Pt3SeS5 (P3m1, #156) by SG4 (remark: doubtful: it includes the strain energy of another functional's geometry) => E_form -0.37 eV per atom
trigonal Se (P3121), +1.6% biaxial strain in the (11-20) plane, other dimensions held by rMGGAC => theoretical minimum vertical band gap 1.634 eV; vs expt.: unstrained Se (P3221): smallest direct gap 1.95 eV (at an unstated temperature)
ordered Sr0.5Ca1.5Pt3Zn (R3m, #160) by PET-MAD-S 1.6 (machine-learned potential) => transverse sound velocity v_t of the polycrystalline aggregate 2.198 km/s, Debye temperature from elastic constants 274.1 K
CO2 (C2, #5), (001)-plane biaxial strain: -2% by r2SCAN => a 5.913 Å, b-axis length 9.767 Å, lattice constant c 4.016 Å, volumetric mass density 2.745 g/cm3, ⟨d_NN⟩ 1.376 Å, minimum first-shell coordination distance d_min of O 1.363 Å; vs expt.: unstrained CO2 (solid, Pa-3): density 1.56 g/cm³ (solid)
Nb (Im-3m), -1.5% uniaxial strain along [001] by MEAM (force field) => cell volume per atom 17.9 A^3/atom; vs expt.: unstrained Nb (Im-3m): volume 18.07 Å³/atom (diffraction)
Zr2MoAu (Fm-3m) by WC => electronic DOS in a window of about ±0.2 eV centered on the Fermi energy 0.793 states/eV per atom, mean Fermi velocity ⟨v_F⟩ 4.185 10⁵ m/s
β-Sn (I41/amd), -0.5% uniaxial strain along [001] by LDA => electronic DOS in a window of about ±0.2 eV centered on the Fermi energy 0.488 states/eV per atom, mean Fermi velocity ⟨v_F⟩ 12.46 10⁵ m/s, energy relative to the unstrained structure 0.210 meV atom⁻¹, σ (uniaxial, tension positive) -0.376 GPa
Mg2C (Fm-3m, #225) by r2SCAN => frequency of the lowest Γ-point optical mode (negative values denote imaginary frequencies) 381.3 cm-1
chalcopyrite CuInS2, ε_biax = +3% in the (001) plane, all other strains zero by HSE06 => frequency of the lowest Γ-point optical mode (negative values denote imaginary frequencies) 68.09 cm-1
FeAg2Cu (P4/mmm) by HSE06 => theoretical bandgap energy 0.00 eV
NbO (Pm-3m, #221), under 2.5 GPa by r2SCAN => ρ(300 K) 17.6 μΩ·cm; vs expt.: NbO (Pm-3m) at ambient pressure: resistivity 20 μΩ cm (300 K, approximate, NbOx with x 0.98 to 1.02)
YScAl6 (P-6m2, #187) by r2SCAN => E_form -0.44 eV per atom
KNaCdSnS4 (I-4, #82) by PET-MAD-S 1.6 (machine-learned potential) => single-crystal elastic constant C44 13.56 GPa, highest phonon frequency at q = 0 for the cell used in the calculation 348.8 cm-1, isotropic Poisson ratio (VRH) 0.317, longitudinal acoustic velocity (polycrystalline average) 3.642 km/s, transverse sound velocity v_t of the polycrystalline aggregate 1.886 km/s, Debye temperature from elastic constants 210.2 K
TiPd2 (I4/mmm, #139), -3% [001] uniaxial strain, lateral dimensions fixed by MEAM (force field) => frequency of the lowest Γ-point optical mode (negative values denote imaginary frequencies) 180.0 cm-1
InGa2BAsP3 (Cm, #8) by PBEsol (remark: doubtful: the gap is so narrow that the bands may be inverted) => conduction-band effective mass 0.17 m_e
Sr2Fe2OSe2F2 (I4/mmm), at 8 GPa by r2SCAN (remark: doubtful: two programs disagree under PBEsol) => electronic DOS in a window of about ±0.2 eV centered on the Fermi energy 0.227 states/eV per atom, spin polarization near the Fermi level -97.66 %